Experiment gives BN (P63/mmc) a volume of 9.04 Å³/atom (diffraction). DFT-LDA gives h-boron nitride a volume of 8.7 Å³ per atom.